Simulation summary

| compound | space group | case | functional | remark | result | expt. |
|---|---|---|---|---|---|---|
| IrNi2Cu | Pmmm | - | DFT-PBE | - | electronic DOS in a window of about ±0.2 eV centered on the Fermi energy 1.390 states/eV per atom; Fermi-surface average of v_F 2.074 10⁵ m/s | - |
| NbTaLi₂O₆ | C2, No. 5 | - | DFT-PBEsol | doubtful: it includes the strain energy of another functional's geometry | LiNbO₃–LiTaO₃ mixing energy (C2/m endmembers as reference) 0.657 meV atom⁻¹ | - |
| zinc-blende CdSe | F-43m | (110) surface, 6.5 Å film | DFT-PBEsol | - | EA 4.16 eV | CdSe (hexagonal, P63mc): electron affinity 4.95 eV |
| Ge₂SiC | P4̄m2, No. 115 | Sb_{Ge} defect, site fraction 1/16 | LAK | doubtful: it includes the strain energy of another functional's geometry | substitutional energy 1.28 eV | - |
| PbCrO4 | Cmmm | - | DFT-PBEsol | - | net magnetization 0.33 μ_B/atom | - |
| InTe | I4/mcm | (101) surface, 10.7 Å film | DFT (LDA) | - | calculated electronic band gap 0.00 eV | bulk InTe (tetragonal TlSe-type, I4/mcm): band gap 0.4 eV (77 K, scanning tunnelling spectroscopy) |
| RuCuBC | Amm2 | - | DFT (r2SCAN) | - | electronic DOS in a window of about ±0.2 eV centered on the Fermi energy 0.410 states/eV per atom; Fermi-surface average of v_F 3.748 10⁵ m/s | - |
| Al2Rh | P4/mmm | neutral Rh vacancy, 24-atom cell | DFT-PBEsol | - | electronic DOS in a window of about ±0.4 eV centered on the Fermi energy 0.397 states/eV per atom | - |
| YAuS₂(112̄0) surface | P3m1, No. 156 | 6.6 Å slab | DFT-PBE | doubtful: the cells may differ in a second way, such as a distortion that only some of them made, so their differences needn't come from the stated change | surface energy γ 0.26 J/m² | - |
| wurtzite ZnO | - | Mg_{Zn} defect, site fraction 1/18 | DFT (r2SCAN) | - | calculated max. energy gap near E_F 1.361 eV; calculated energy of the lowest unoccupied state relative to the highest occupied state 1.361 eV | undoped ZnO (P63mc): band gap 3.4 eV (298 K) |
| ZrHf₂Lu | P6̄m2, No. 187 | - | DFT-PBE | doubtful: it includes the strain energy of another functional's geometry | heat of formation 0.00 eV atom⁻¹ | - |
| NbTa₂C₃ | P3̄m1, No. 164 | - | PET-MAD-S 1.6 (machine-learned potential) | without LO-TO splitting | highest Γ-point phonon frequency 585 cm-1 | - |
| Al₅InAs₆ | Cm, No. 8 | neutral Vac_{Al} defect (site 3 of 5), supercell of 36 atoms | DFT-PBEsol | - | mean outward displacement of first-shell atoms from the defect site -0.241 Å; largest displacement magnitude among host-lattice atoms 0.600 Å | - |
| Pd₆GeSi₂ | P3, No. 143 | - | DFT-PBE | - | electronic DOS in a window of about ±0.4 eV centered on the Fermi energy 0.232 states/eV per atom | - |
| BAl3P4 | Cc | - | DFT (LDA) | - | mean atomic volume 17.6 A^3/atom | - |
| Sn₂HfS₄Se₂ | Cm, No. 8 | sheet, 1L | optB88-vdW | doubtful | EA 5.95 eV | - |
| willemite-II Si3N4 | I-43d | neutral N interstitial, 28-atom cell, N-rich | DFT-PBE | doubtful: it includes the strain energy of another functional's geometry | energy of formation 5.33 eV | - |
| ZrCo₂Si₂(100) surface | I4/mmm, No. 139 | 3.7 Å slab | DFT-PBEsol | - | surface energy γ 2.65 J/m² | - |
| IrLaSi₃ | I4mm, No. 107 | neutral Vac_{La} defect, supercell of 25 atoms | revTPSS | - | electronic DOS in a window of about ±0.4 eV centered on the Fermi energy 0.329 states/eV per atom | - |
| AlGaIn₂O₆ | P6̄m2, No. 187 | Zn_{Al} defect, site fraction 1/4 | DFT-PBEsol | - | substitutional energy 5.53 eV | - |
| InAl3O6 | Cm | neutral O vacancy (next to 3 Al), 30-atom cell | DFT-PBEsol | - | mean outward displacement of first-shell atoms from the defect site -0.077 Å; largest displacement magnitude among host-lattice atoms 0.150 Å | - |
| SnPt₂Si(100) surface | Pmn2₁, No. 31 | 3.6 Å slab | DFT (r2SCAN) | doubtful | electronic DOS in a window of about ±0.2 eV centered on the Fermi energy 0.569 states/eV per atom | - |
| CdZn₇S₄Se₃Te | Pm, No. 6 | - | DFT-PBE | - | CBM effective mass 0.11 m_e | - |
| Al₃Ga₃Ni₂Pt₂ | Pm, No. 6 | - | PET-OMat-S (machine-learned potential) | - | mean atomic volume 15.3 A^3/atom | - |
| Hf3ZrS8 | P2/m | - | PBE+D3(BJ) | - | average bond length from Hf to its 6 closest atoms 2.542 Å | - |
| Sn₂Zr(010) surface | Fddd, No. 70 | 9.7 Å slab | DFT-PBE | - | mean nearest-neighbor separation 2.954 Å; slab thickness d between the centres of the outermost atoms 8.539 Å; smallest interatomic separation 2.908 Å | - |
| CsO3Cl | Pmn21 | (100) surface, 9.8 Å film | DFT (r2SCAN) | - | EA 0.75 eV | - |
| WTaSe₄ | C2/m, No. 12 | sheet, number of layers: 2 | PBE+D3(BJ) | - | cleaving energy 0.62 J/m² | - |
| CrLiO₂ | C2/m, No. 12 | N_{O} defect, site fraction 1/16 | DFT-PBE | - | net magnetic moment of the simulation cell (spin only) 1 Bohr magnetons; maximum spin magnetic moment on a single atom 2.293 Bohr magnetons | - |
| Li3N-type Na₃N | - | - | DFT-PBEsol | - | calculated electronic band gap 0.00 eV | - |
| GeSSe | P3m1, No. 156 | - | r2SCAN+rVV10 | - | calculated electronic band gap 0.33 eV | - |
| Zn5Se4Te | I-4m2 | (100) surface, 8.1 Å film | HSEsol | - | IP 5.92 eV | - |